Computed values

Q: What does HISS give for orthorhombic Au1 Cd1 Ti4 (Pmmn, orthorhombic) (remark: doubtful: it relaxed to a cell whose proportions differ from the given one's by over 8%)?
A: The calculated band gap is 0.00 eV.

Q: What does HSE12s give for tetragonal Ba1 Cu1 Mg1 (P4/nmm, tetragonal)?
A: The calculated band gap is 0.00 eV.

Q: What does optB86b-vdW give for C8H22N2O20 (P-1) (at 4.5 GPa)?
A: The calculated band gap is 3.06 eV.
Experiment gives C8H22N2O20 (P-1) at ambient pressure an optical gap of 4.01 eV.

Q: What does HSE06 give for monoclinic Ge1 Pt4 Si2 Sn1 Zr4 (Pm, monoclinic) (-2.4% strain applied along the [001] axis)?
A: The calculated band gap is 1.41 eV.